At the r²SCAN's bands fitted to HSE06's (with spin-orbit coupling) level, Hg₂BeTe₃ (Cc) shows a HSE06 band gap of the underlying bands, including spin–orbit coupling of 0.90 eV.

At the isotropic Eliashberg theory in r²SCAN level, Y3Pd4 (R-3) shows a r2SCAN-based critical temperature within the isotropic Migdal–Eliashberg formalism of 0.0 K.

At the r²SCAN+U+rVV10 level, AlVTe₂O₈ (P2₁/c) shows a bulk modulus of 55 GPa.

At the r²SCAN level, the (310) face of RuTa₂O₇F (Cmmm) shows a specific surface energy of 0.78 J/m².

According to Boltzmann equation in r²SCAN, with Sr's mass set to 40, alpha-SrAl₂O₄ (temperature: 300, mass of: Sr, mass: 40.0) has a directionally averaged κ_L at 300 K from the r2SCAN phonon BTE with one element's mass altered of 3.03 W m-1 K-1, a largest eigenvalue of κ_lat (r2SCAN, phonon BTE, T = 300 K, one element's mass altered) of 3.33 W m-1 K-1, a lattice thermal conductivity along the least conductive direction at 300 K (BTE, r2SCAN, one element's atomic mass modified) of 2.78 W m-1 K-1, a κ_lat anisotropy ratio (max/min) at 300 K from the r2SCAN phonon BTE with mass substitution on a single element of 1.20, an isotopically pure average lattice thermal conductivity at 300 K (r2SCAN, BTE, one element's mass changed) of 3.03 W m-1 K-1 and an average frequency-normalised phonon broadening at 300 K from Boltzmann transport in r2SCAN with a modified mass for one element of 2.23 %.

According to r²SCAN+rVV10, SrLaTe₂ (P-3m1) has a lowest of the three principal plasma energies of 0.45 eV, a second-highest principal plasma energy divided by the highest of 1, a solar absorption efficiency of a flat surface of 67 %, a luminous transmittance in daylight (10 nm film) of 81 %, a localized surface plasmon resonance quality factor −ε_1/ε_2 at 1064 nm of 2.45 and a R(1064 nm) of 73 %.

According to HSE06, Ag3Te2 (C2/m) has a computed direct band gap of 0.51 eV, a mass density of 7.28 g cm⁻³ and an energy relative to competing phases of 8 meV per atom.

According to r²SCAN, ZnO (F-43m) has an E_form of -1.63 eV per atom. Experimentally, ZnO (zincite, P63mc) has a formation enthalpy of -348.3 kJ/mol (298 K).

At the r²SCAN level, Ti₆TaRh₅ (Immm) shows a net magnetization of 0.00 Bohr magnetons per atom.

At the HSE06 level, Mg₅SeS₄ (I4/mmm) shows a computed band gap of 3.52 eV.

According to r²SCAN, the (100) face of MgTiN₂ (I4₁/amd) has a VBM depth below vacuum of 4.22 eV.

According to r²SCAN, Mn7SiO12 (I41/acd) has an atomic volume of 10.4 Å3/atom. In the lab, it shows a volume of 10.33 Å³/atom (diffraction).

At the r²SCAN level, Nb₂FeB₂ (P4/mbm) shows an atomic volume of 11.4 Å3/atom.

According to r²SCAN, Ho₂MgFe₃ (R-3m) has a mass density of 7.99 g cm⁻³, an energy relative to competing phases of 176 meV per atom and a N(E_F) of 0.55 per eV per atom.

According to r²SCAN, MgSb₂ (I4₁22) has an atomic volume of 31.3 Å3/atom.

According to r²SCAN, YNiSb (F-43m) has a mass density of 7.05 g cm⁻³, an energy relative to competing phases of -53 meV per atom and a cohesive energy of the solid of 4.75 eV per atom.

According to HSE06, titanite-type CaAlSiO₄F has a computed direct band gap of 7.27 eV.

According to HSE06, on the structure from r²SCAN+rVV10, SnTe (Pnma) has an electronic contribution to the relative permittivity at the HSE06 level of 19.30. Experimentally, SnTe (Fm-3m) has an electronic permittivity of 45.

According to r²SCAN, InTa₃N₄ (Pm-3m) has a ⟨ε_2^inter⟩ (λ = 800–2500 nm) of 43.8, an average C_abs/V of a small sphere in water (λ = 700–1350 nm) of 0.99 μm² per μm³ and an average C_abs/V of a small sphere in water (λ = 400–700 nm) of 38.2 μm² per μm³.

At the r²SCAN+rVV10 level, TaNb₄Sb₄ (I4/m) shows a bulk modulus of 108 GPa.

According to r²SCAN, Ta₃GeC₂ (P6₃/mmc) has a G-modulus of 114 GPa and a tensile modulus of 297 GPa.

At the a fit to the RPA's screening (on r²SCAN's bands) level, CuAlTeSe (Cc) shows a range-separation parameter of 1.20 Å⁻¹.

According to r²SCAN+U, Nb₄VO₁₂ (P1) has an E_form of -2.85 eV per atom.

At the vdW-DF3-opt2 level, Bi₂GeTe₄ (R-3m) shows an E_form of -0.18 eV per atom. In experiments on Bi2GeTe4 (R-3m), the formation enthalpy is -149.8 kJ/mol (powder, 298 K, EMF of concentration cells).